DFT results

We ran HSE06@PBE on the (1 1 0) face of galena (lead sulfide) [Fm-3m] (12.5-Å-thick slab) and found that its calculated lowest direct bandgap is 1.556 eV. Experiment gives bulk PbS (rocksalt, Fm-3m) a smallest direct gap of 0.41 eV (300 K, direct). When B4N3P [Cm] is calculated with HSE06@PBE, the calculated lowest direct bandgap is 2.944 eV. We ran PBE on Na2PtO2 [Immm] and found that its calculated lowest direct bandgap is 1.952 eV. When B-tantalum pentoxide [C2/c] is calculated with optB86b-vdW, the calculated lowest direct bandgap is 3.355 eV. Measurements on Ta2O5 (Amm2) find a band gap of 4.0 eV (powder, diffuse reflectance). We ran rev-vdW-DF2 on an ultrathin sheet of CuSb4AlTe8 [C2/m] (2-layer slab) (remark: doubtful: the gap is so narrow that the bands may be crossed or inverted) and found that its calculated lowest direct bandgap is 0.199 eV. We ran LDA on Hf2ZrSe6 [C2/m] (remark: doubtful: the gap is so narrow that the bands may be crossed or inverted) and found that its calculated lowest direct bandgap is 0.247 eV. We ran PBE on Ga2S2Te [I41md] and found that its calculated lowest direct bandgap is 2.046 eV. When ordered Mg0.75Zn0.25O(11-20) surface [R-3m] (7.5-Å-thick slab) is calculated with HSEsol, the calculated lowest direct bandgap is 2.820 eV.